At the DFT-HSE06 level, FeRe$_2$O$_8$ (iron(II) perrhenate) in C2/m shows a theoretical minimum direct energy gap of 2.71 eV and a density ρ of 4.75 g/cm3.
At the DFT-HSE06 level, ordered Na$_{0.5}$Li$_{0.5}$AsS$_2$ in P1 shows a theoretical minimum direct energy gap of 2.14 eV.
According to DFT-HSE06, AgInS$_2$ (AIS) in R-3m has a theoretical minimum direct energy gap of 0.92 eV. When AgInS2 (chalcopyrite, I-42d) is measured, the band gap is 1.9 eV (direct, at unspecified low temperature, electroreflectance).
At the DFT-HSE06 level, Rb$_5$AuSn$_4$ in P-1 shows a theoretical minimum direct energy gap of 0.96 eV.
According to r2SCAN+U, LiFe$_2$F$_6$ in Cmmm has a theoretical minimum direct energy gap of 1.37 eV.
At the DFT-HSE06 level, CsNaBa2U2O9 in P-3m1 shows a theoretical minimum direct energy gap of 3.81 eV.
According to DFT-r2SCAN, RbNdTe2 in R-3m (remark: 4f levels left out) has a theoretical minimum direct energy gap of 2.33 eV.
At the DFT-HSE06 level, Na$_2$Sn$_2$Te$_3$ in I2$_1$3 shows a theoretical minimum direct energy gap of 1.03 eV.
According to DFT-HSE06, α-Sr3(PO4)2 in R-3m has a theoretical minimum direct energy gap of 7.61 eV.
According to DFT-HSE06, UO$_3$ (uranium(VI) oxide) in Cmcm has a theoretical minimum direct energy gap of 3.89 eV. When UO3 (P21) is measured, the band gap is 2.17 eV (experimental value quoted from Idriss).
At the DFT-HSE06 level, CsYCd$_2$Te$_4$ in P3m1 shows a theoretical minimum direct energy gap of 2.03 eV.
At the DFT-PBEsol level, CsAgWO$_4$ in I-4 shows a theoretical minimum direct energy gap of 3.03 eV.
At the DFT-HSE06 level, Mg2TaN3 in C2/c shows a theoretical minimum direct energy gap of 3.47 eV, a density ρ of 6.15 g/cm3 and an energy above the convex hull of competing phases of 6 meV atom⁻¹.
According to DFT-HSE06, Bi$_2$O$_2$Te (bismuth oxytelluride) in I4/mmm has a theoretical minimum direct energy gap of 1.66 eV.
According to DFT-HSE06, K$_2$MnSe$_2$ in Ibam has a theoretical minimum direct energy gap of 3.41 eV.
According to r2SCAN+rVV10, LiZnP (lithium zinc phosphide) in P6$_3$mc has a theoretical minimum direct energy gap of 1.62 eV.